{"formula": "ordered InSe0.25S0.75", "sg": "Pm", "case": "bromine at the selenium position, 1 in every 4 substituted", "xc": "GGA-PBEsol", "remark": "doubtful: it relaxed to a cell whose proportions differ from the given one's by over 8%", "substitution energy [eV]": 0.05}
{"formula": "Ru5Si3", "sg": "Pbam", "xc": "revTPSS", "electronic DOS in a window of about ±0.4 eV centered on the Fermi energy [states/eV per atom]": 0.710}
{"formula": "ordered Sn0.75Si0.25SSe", "sg": "P1", "xc": "GGA-PBEsol", "energy relative to the composition-weighted average of SiSSe and SnSSe in their P1 forms [meV atom⁻¹]": -16.97}
{"formula": "alpha-P2W", "case": "(100) slab, d_slab = 11.2 Å", "xc": "PET-MAD-S 1.6 (machine-learned potential)", "γ_surf [J/m^2]": 1.58}
{"formula": "In2AlPSb2", "sg": "Cm", "xc": "PBE+D3(BJ)", "calculated E_gap [eV]": 0.35}
{"formula": "GaInO4Zn", "sg": "R3m", "case": "(11-20) slab, d_slab = 6.6 Å", "xc": "revPBE+D3(BJ)", "remark": "doubtful: it includes the strain energy of another functional's geometry", "γ_surf [J/m^2]": 1.35}
{"formula": "H3ISr2", "sg": "P-3m1", "case": "neutral hydrogen vacancy (12-fold site), 24-site supercell, all Δμ = 0 relative to the elemental phases", "xc": "SevenNet-l3i5 (machine-learned potential)", "formation energy E_f [eV]": 0.34}
{"formula": "ordered Ga0.8Al0.2P", "sg": "I-4", "xc": "GGA-PBE", "atomic volume [A^3/atom]": 20.9}
{"formula": "ordered Sc0.25In0.25Al0.5N", "sg": "P3m1", "case": "neutral scandium vacancy, calculated in a cell of 32 atoms", "xc": "r²SCAN", "total magnetic moment per cell [Bohr magnetons]": 3.001}
{"formula": "α-cristobalite SiO2", "sg": "P41212", "case": "(100) surface, 7.6 Å film", "xc": "PBE0@PBE", "E_vac − E_VBM [eV]": 9.80, "observed": "SiO2 (amorphous): ionisation energy 9.4 eV"}
{"formula": "ordered In0.5Ga1.5O3", "sg": "Cm", "case": "neutral oxygen vacancy (site 1 of 6), 30-site supercell, all Δμ = 0 relative to the elemental phases", "xc": "DFT-LDA", "remark": "doubtful: it includes the strain energy of another functional's geometry", "formation energy E_f [eV]": 4.61}
{"formula": "WN", "sg": "P63/mmc", "xc": "GGA-PBEsol", "electronic DOS in a window of about ±0.4 eV centered on the Fermi energy [states/eV per atom]": 0.331}
{"formula": "NbSiC2", "sg": "P63mc", "case": "(10-10) surface, 8.3 Å film", "xc": "DFT-LDA", "γ_surf [J/m^2]": 1.85}
{"formula": "Be4TeO7", "sg": "F-43m", "case": "neutral Te vacancy, 48-atom cell", "xc": "HSE06@PBE", "remark": "doubtful", "calculated max. energy gap near E_F [eV]": 2.311, "total magnetic moment per cell [Bohr magnetons]": 6}
{"formula": "BiIn2Te3", "sg": "P-3m1", "case": "(10-10) slab, d_slab = 7.7 Å", "xc": "GGA-PBE", "work function [eV]": 3.95}
{"formula": "antifluorite Li2O", "case": "(111) slab, d_slab = 7.9 Å", "xc": "MS2", "calculated E_gap [eV]": 3.12, "observed": "bulk Li2O (Fm-3m): optical gap 6.6 eV (optical absorption)"}